Simulation summary

[HSE06] SrCa2MoO6 (space group P-1): calculated band gap = 3.92 eV
[PBEsol+U+V] Ca2FeF6 (space group P-3m1): PBEsol+U+V d-orbital weight at the VBM = 89 %, average U value from linear response theory = 6.32 eV, linear-response inter-site V averaged over the ligands = 0.97 eV
[r2SCAN+U+rVV10] Mn3W2Cl12 (space group P31m): average volume per atom = 23.7 Å3/atom
[HSE06] Ra2BiTaO6 (space group P4/mmm): average volume per atom = 16.4 Å3/atom
[PBE] CoB (space group P213): elastic shear modulus = 122 GPa, elastic modulus (E) = 320 GPa
[r²SCAN] Li3Ni3MnO8 (space group C2/m): ρ = 4.72 g/cm3, ΔE vs. competing phases = 47 meV per atom, cohesive energy of the solid = 4.62 eV per atom
[rev-vdW-DF2] PtTe (space group R-3m): average volume per atom = 24.4 Å3/atom [measured: volume 22.65 Å³/atom (diffraction)]
[r2SCAN+rVV10] Cs3Fe2Cl9 (space group R3m): maximum magnetic moment on an individual atom = 3.91 μB, saturation magnetisation μ_0M_s = 0.00 T, lowest energy among non-FM spin configurations, referenced to FM = -5 meV per magnetic atom [measured: Cs3Fe2Cl9 (P63/mmc): ordered moment 4.23 μB (for Fe, at 1.6 K, by neutron diffraction, on a powder)]
[r2SCAN+rVV10] Tl2YAuTe3 (space group P21/m): ρ = 8.17 g/cm3, ΔE vs. competing phases = 48 meV per atom, cohesive energy of the solid = 3.66 eV per atom
[r²SCAN] KMn2N2 (space group I4/mmm): maximum magnetic moment on an individual atom = 3.04 μB, saturation magnetisation μ_0M_s = 0.00 T, abs((N_↑ − N_↓)/(N_↑ + N_↓)) at EF = 0.0 %, lowest energy among non-FM spin configurations, referenced to FM = -282 meV per magnetic atom
[r²SCAN] SrCu (space group P63/mmc): ρ = 4.02 g/cm3, ΔE vs. competing phases = -29 meV per atom, cohesive energy of the solid = 2.92 eV per atom, density of states at the Fermi level = 0.51 per eV per atom
[r2SCAN+U] CuFeCl4 (space group C2/c): average volume per atom = 21.8 Å3/atom
[r²SCAN] VMn4CoAl2 (space group R3m): bulk elastic modulus = 104 GPa
[PBE] ZrS2 (space group Pnnm): net magnetization = 0.00 μB per atom
[HSE06] RbFeBr3 (space group I4/mcm): calculated band gap = 3.12 eV
[PBE] KBF4 (space group I-42m): formation energy = -3.02 eV per atom [measured: KBF4 (Pnma): formation enthalpy -3.26 eV/atom (single crystal, 298 K, reaction calorimetry)]